Calculated properties

When LiBeBi (P4/nmm) is calculated with GW (G0W0 from PBE), the computed band gap is 0.9 eV.
We ran r²SCAN on antifluorite Mg2Sn and found that its melting point is 1137 K. As measured, it has a melting point of 1051 K.